DFT results

| crystal | space group | theory | result | experiment |
|---|---|---|---|---|
| SrCaMn2O6 | Pmn21 | DFT (PBEsol) | highest magnetic moment on any atom 2.19 Bohr magnetons; net magnetization 0.00 T; energy of the lowest non-ferromagnetic order relative to the ferromagnetic state -107 meV per magnetic atom | - |
| Cs2KZn3As3 | P63/mcm | r²SCAN+rVV10 | density 4.63 g/cm^3; decomposition energy (negative if stable) 21 meV/atom; cohesive energy (E_coh) 2.42 eV per atom | - |
| HfPdGa | P-6m2, No. 187 | DFT (PBE) | E_form -0.7 eV per atom | - |
| RbGeI3 (rubidium germanium iodide) | P212121, No. 19 | r²SCAN+rVV10 | volume 38 A^3/atom | RbGeI3 (Pm-3m): volume 43.07 Å³/atom (diffraction) |
| CaO | I4/mcm | r2SCAN meta-GGA | net magnetization 0.0 Bohr magnetons per atom | - |
| Pb5S4Br2 | C2/m, No. 12 | r²SCAN+rVV10 | density 6.79 g/cm^3; decomposition energy (negative if stable) 28 meV/atom; cohesive energy (E_coh) 3.55 eV per atom | - |
| elpasolite Cs2NaScF6 | Fm-3m | r²SCAN0 | calculated VBM–CBM gap 10.8 eV | - |
| NaVO(PO4) (sodium vanadyl phosphate) | Cc, No. 9 | r2SCAN meta-GGA | E_form -2.6 eV per atom | - |
| NiCrO3 | P21/c, No. 14 | r²SCAN+rVV10 | highest magnetic moment on any atom 2.15 Bohr magnetons; net magnetization 0.00 T; magnitude of the spin polarisation P at the Fermi energy 0.0 %; energy of the lowest non-ferromagnetic order relative to the ferromagnetic state -5 meV per magnetic atom | - |
| MoCr2C2 | Pnma, No. 62 | DFT (PBE) | E_form -0.1 eV per atom | - |
| Rb2MgCrF6 | Cmc21, No. 36 | r²SCAN+U | density 4.22 g/cm^3; decomposition energy (negative if stable) 31 meV/atom | - |
| Ni2Ir2Be3B | Cmmm, No. 65 | DFT (PBE) | E_form -0.5 eV per atom | - |